Simulation summary

Q: What does SevenNet-l3i5 (machine-learned potential) give for KTaO₃ (potassium tantalate) (R3̄)?
A: The volume is 16 Å³ per atom.
In the lab, KTaO3 (Pm-3m) shows a volume of 12.69 Å³/atom (298 K, diffraction).